- antifluorite dilithium selenide: DFT (PBEsol) unit-cell parameter a 5.947 angstrom, theoretical density 2.933 g/cc, mean NN distance 2.575 angstrom; vs observed: a = 6.02 Å (anti-fluorite, 298 K), density 2.91 g/cm³
- trigonal Hg1 S6 Zn5 (P3m1): MACE-MPA-0+D3(BJ) (machine-learned potential) (remark: without LO-TO splitting) maximum zone-center phonon frequency (no LO-TO splitting) 336 cm^-1
- matlockite-type lanthanum oxide iodide: DFT (PBE) theoretical bandgap energy 3.37 eV; vs observed: band gap 4.82 eV (powder, diffuse reflectance)
- trigonal ordered GeSe0.5Te0.5 (P3m1), uniaxially strained by +1.5% along [11-20]: PET-OMat-S (machine-learned potential) average volume per atom 26.2 Å³/atom
- Bi1 Hg1 S2 Se1, ultrathin sheet: DFT (PBEsol) CBM depth below vacuum 4.32 eV
- orthorhombic As3 Ga1 In2 (Imm2): WC formation enthalpy -0.23 eV/atom
- tetragonal H8 N4 Rb1 Sc1 (P4/n): DFT (PBEsol) CBM effective mass 0.46 mₑ
- K3CoF6 (Fm-3m): DFT (PBEsol) density of states within about 0.2 eV of the Fermi energy 0.754 states/eV per atom, near-EF spin polarization -99.99 %, maximum site-projected spin moment 3.107 μ_B
- orthorhombic As1 O4 Ta1 (Pmn21): WC theoretical bandgap energy 2.10 eV
- B4 zinc monoxide, uniaxially strained by +0.75% along [11-20]: PET-OMat-S+D3(BJ) (machine-learned potential) average volume per atom 12.2 Å³/atom; vs observed: unstrained ZnO (P63mc): volume 11.90 Å³/atom (298 K, diffraction)
- trigonal C3 N3 Nb1 Ti5 (P3m1), uniaxially strained by -2% along [1-100]: MACE-MPA-0 (machine-learned potential) average volume per atom 9.9 Å³/atom
- tetragonal Cr3 Re1 (P4/mmm): DFT (LDA) density of states within about 0.2 eV of the Fermi energy 1.074 states/eV per atom, average Fermi velocity 3.470 10⁵ m/s
- cubic As1 Au1 Ca2 (Fm-3m), -1.5% biaxial strain parallel to (110): hybrid DFT (HSE06) theoretical minimum direct energy gap 0.399 eV
- Cd5SSe2Te2 (Imm2): TPSS (remark: doubtful) density of states within about 0.2 eV of the Fermi energy 0.157 states/eV per atom
- trigonal ordered Ge0.5Si0.5O2 (P321), -1.6% biaxial strain parallel to (0001): HSE06@PBE theoretical bandgap energy 5.93 eV
- Cu4SnSiO8 (P2/m): PET-OMat-S (machine-learned potential) average volume per atom 10.5 Å³/atom